crystal  space group  system  method  remark  result  experimental value
Al$_5$Co  No. 140  neutral Al vacancy (V$_\text{Al}$) (9-fold site), in the aluminum-rich limit, using a cell of 24 atoms  r2SCAN  -  formation energy 1.2 eV  -
Ag2PbBr4  C2/m  -  PBEsol  -  theoretical widest band gap in the vicinity of the Fermi level 2.193 eV; theoretical HOMO-LUMO gap 2.193 eV  -
Ga3PAsSb  Pmn21  -  TPSS  -  theoretical HOMO-LUMO gap 0.195 eV  -
AuRh$_2$Y$_2$ (100) surface  No. 127  10.7 Å thick  r2SCAN  -  mean nearest-neighbour (NN) spacing 2.750 Å; separation of the film's two opposite outermost atomic planes 9.496 Å; shortest nearest-neighbor distance 2.665 Å  -
AlGa$_2$Sb$_3$ (100) surface  No. 36  13.0 Å thick  HSEsol  -  theoretical direct band gap 1.611 eV  -
RhNb  No. 51  Nb-site Hf (Hf$_\text{Nb}$) (site 2 of 2), 1 out of 12  PBEsol+DMFT  -  max. long-lived d moment (PM state) 0.159 Bohr magnetons; maximum equal-time d-shell moment 1.741 Bohr magnetons  -
Zn$_3$MgS$_2$TeSe  No. 6  -  r2SCAN  -  bulk elastic modulus 60 GPa  -
WCaRa$_2$O$_6$ (110) surface  No. 225  9.0 Å thick  PBEsol  doubtful: the cell isn't fully relaxed  E$_{vac}$ − E$_{CBM}$ 2.9 eV  -
Pt$_3$HfS$_3$Se$_5$  No. 8  neutral Se vacancy (V$_\text{Se}$) (site 2 of 5), 24-atom supercell  rVV10  doubtful: it relaxed to a cell whose proportions differ from the given one's by over 8%  N(E) within ~0.4 eV of E$_F$ 0.273 states/eV per atom  -
Pt$_2$CoZr  No. 139  neutral Pt on the Co site (Pt$_\text{Co}$), 36-atom supercell, elemental reference states  SevenNet-l3i5 (machine-learned potential)  -  formation energy -0.8 eV  -
Ga$_9$ScY$_2$  No. 123  -  PBEsol+SOC  -  N(E) within ~0.4 eV of E$_F$ 0.374 states/eV per atom  -
α-V2O5  Pmmn  (100) surface, 7.1 Å film  HSEsol  -  theoretical direct band gap 3.569 eV  bulk V2O5 (Pmmn): smallest direct gap = 2.3 eV (powder, diffuse reflectance)